lutetium tantalum niobium oxide (Lu2TaNbO8) [P2], +2.4% isotropic strain within the (010) plane
functional: MACE-MPA-0 (machine-learned potential)
volume: 12.3 Å³ per atom

titanium silicide (TiSi) [Cmmm], -1.5% isotropic strain within the (001) plane
functional: PBE
volume: 14.4 Å³ per atom

W2Nb2GeSi7 [Pm]
functional: PBEsol
volume: 14.1 Å³ per atom

CoAsO3 [R3c], +1% isotropic strain within the (0001) plane
functional: PBEsol
volume: 10.5 Å³ per atom

indium gallium phosphide (InGa2P3) [P6_3mc]
functional: PET-OMat-S (machine-learned potential)
volume: 22.7 Å³ per atom

NbVW2 [C2/m]
functional: PBEsol
volume: 15.5 Å³ per atom

zirconium molybdenum nitride (ZrMoN2) [P-3m1]
functional: SevenNet-l3i5 (machine-learned potential)
volume: 11.4 Å³ per atom

cesium lanthanum sulfide (CsLaS2) [R-3m], +1% isotropic strain within the (0001) plane
functional: PET-OMAD-S (machine-learned potential)
volume: 31.8 Å³ per atom

cadmium zinc indium oxide (CdZnIn4O8) [F-43m], under uniaxial strain of +0.75% in the [001] direction
functional: PBEsol
volume: 13.6 Å³ per atom

zinc-blende ZnS [F-43m]
functional: MS2
volume: 19.6 Å³ per atom
experiment: volume 19.78 Å³/atom (diffraction)

GaAlSb2 [P3m1]
functional: PBE
volume: 30.1 Å³ per atom

zirconium titanium silicide (Zr3TiSi4) [Pm], under uniaxial strain of -1% in the [010] direction
functional: PET-OMAD-S (machine-learned potential)
volume: 16.6 Å³ per atom

scandium silver iodide (ScAgI4) [P2/m]
functional: r2SCAN+rVV10
volume: 35.1 Å³ per atom

PbSiGe2 [P-4m2], +0.5% isotropic strain within the (001) plane
functional: PBEsol
volume: 26.0 Å³ per atom

RbMgScN2 [P-4m2]
functional: MACE-MPA-0 (machine-learned potential)
volume: 20.6 Å³ per atom

2H-SiC, under uniaxial strain of -1% in the [0001] direction
functional: LDA
volume: 10.0 Å³ per atom
experiment: unstrained SiC (P63mc): volume 10.34 Å³/atom (diffraction)

ZnBaSbF [P4/nmm]
functional: PET-MAD-S 1.6+D3(BJ) (machine-learned potential)
volume: 23.6 Å³ per atom
experiment: volume 24.08 Å³/atom (293 K, diffraction)

Rh-Co compound RhCo2 [P-3m1], +2% isotropic strain within the (0001) plane
functional: SevenNet-l3i5 (machine-learned potential)
volume: 12.4 Å³ per atom

Sn2GeSi [Pm], under uniaxial strain of -3% in the [001] direction
functional: PBEsol
volume: 27.6 Å³ per atom

cubic perovskite PbRbBr3
functional: revPBE+D3(BJ)
volume: 41.7 Å³ per atom

Ti3Nb2N5 [R-3m]
functional: rSCAN
volume: 10.0 Å³ per atom

Pb2ZrTiO6 [Amm2], +1.5% biaxial strain in the (001) plane
functional: PBEsol
volume: 13.8 Å³ per atom

beryllium lanthanum phosphide (Be3La2P4) [P-6m2]
functional: AM05
volume: 21.7 Å³ per atom

AuBa2SbS4 [Pmmm], external pressure of 1 GPa
functional: PBEsol
volume: 27.0 Å³ per atom